Simulation summary

Formula  Symmetry  Method  Result  observed
YScAl2O6  P-3m1  HSE06  theoretical band gap 5.66 eV  -
AuHf$_2$  I4/mmm, no. 139  PBEsol  density ρ 15.54 g/cm^3; mean nearest-neighbor separation 2.935 angstrom; a-axis lattice constant 3.207 angstrom; unit-cell parameter c 11.51 angstrom; average nearest-neighbor distance at the 12-coordinate Au site 3.026 angstrom  a = 3.231, c = 11.606 Å (X-ray powder diffraction)